DFT results

As measured, GaAs (F-43m) has a volume of 22.59 Å³/atom (diffraction). We ran GFN1-xTB (tight binding) on wurtzite gallium monoarsenide and found that its cell volume per atom is 24.1 Å³/atom.
We ran MACE-MPA-0 (machine-learned potential) on La2FeRuGe2 [P-4m2] (1 + 1 superlattice) and found that its cell volume per atom is 21.9 Å³/atom.
When Co2ZrSiGe [Cmmm] (1 + 1 superlattice) is calculated with MACE-MPA-0 (machine-learned potential), the cell volume per atom is 14.1 Å³/atom.
We ran r2SCAN on NbTaGa [P63/mmc] and found that its cell volume per atom is 16.8 Å³/atom.
When Ti4IrCu [P4/mmm] is calculated with PBEsol, the cell volume per atom is 15.0 Å³/atom.
When ZnSe (F-43m) is measured, the volume is 22.55 Å³/atom (diffraction). When rocksalt zinc monoselenide is calculated with HSE06, the cell volume per atom is 18.9 Å³/atom.
We ran rev-vdW-DF2 on MnNiSeS [Pmm2] (3 + 3 superlattice) and found that its cell volume per atom is 17.2 Å³/atom.
When Mg2SnSiN4 [Cm] (1 + 1 superlattice) is calculated with HSE06, the cell volume per atom is 12.3 Å³/atom.
We ran CHGNet 0.3.0 (machine-learned potential) on ordered Cd0.5Hg0.5S [P4/nmm] (2 + 2 superlattice) and found that its cell volume per atom is 22.2 Å³/atom.
When BaSr2CaIr4 [Pm] (2 + 2 superlattice) is calculated with r2SCAN, the cell volume per atom is 27.8 Å³/atom.
Measurements on MoP (P-6m2) find a volume of 14.35 Å³/atom (diffraction). We ran MACE-MPA-0 (machine-learned potential) on MoP [P63/mmc] and found that its cell volume per atom is 14.2 Å³/atom.
When LaCuHgAu [C2/m] (2 + 2 superlattice) is calculated with PBEsol, the cell volume per atom is 21.7 Å³/atom.
When Hf2InN [R-3m] is calculated with r2SCAN, the cell volume per atom is 16.7 Å³/atom.
We ran PBEsol on Ru3AsP [P3m1] (3 + 3 superlattice) and found that its cell volume per atom is 14.3 Å³/atom.
We ran PBEsol+D3 on RbCN [R3m] and found that its cell volume per atom is 20.2 Å³/atom.
We ran PET-OMat-S (machine-learned potential) on KAu2P [I-42d] and found that its cell volume per atom is 32.2 Å³/atom.